crystal & symmetry & system & theory & volume [Å³/atom] & lab value \\
\hline
Li₇Pb₂ & Cmmm, #65 & +0.75% uniaxial strain along [100] & DFT (PBE) & 18.8 & unstrained Li7Pb2 (P-3m1): volume = 18.66 Å³/atom (diffraction) \\
TiIr₃Al₈ & Cmmm, #65 & - & DFT (PBEsol) & 17.5 & - \\
Al₃B₃N₅P & P3m1, #156 & - & rev-vdW-DF2 & 9.5 & - \\
InBN2 & Pmmn & - & DFT (PBE) & 12.0 & - \\
ordered PbHf₀.₅Ti₀.₅O₃ & Pmm2, #25 & - & DFT (PBE) & 13.8 & - \\
Ge₅C₃ & P4̄3m, #215 & -2% uniaxial strain along [001] & DFT (PBE) & 14.7 & - \\
MnV2As2O10 & Fdd2 & - & PBE+U & 12.2 & - \\
NaNO₃ & R3m, #160 & - & r2SCAN meta-GGA & 11.8 & NaNO3 (R-3c): volume = 12.48 Å³/atom (293 K, diffraction) \\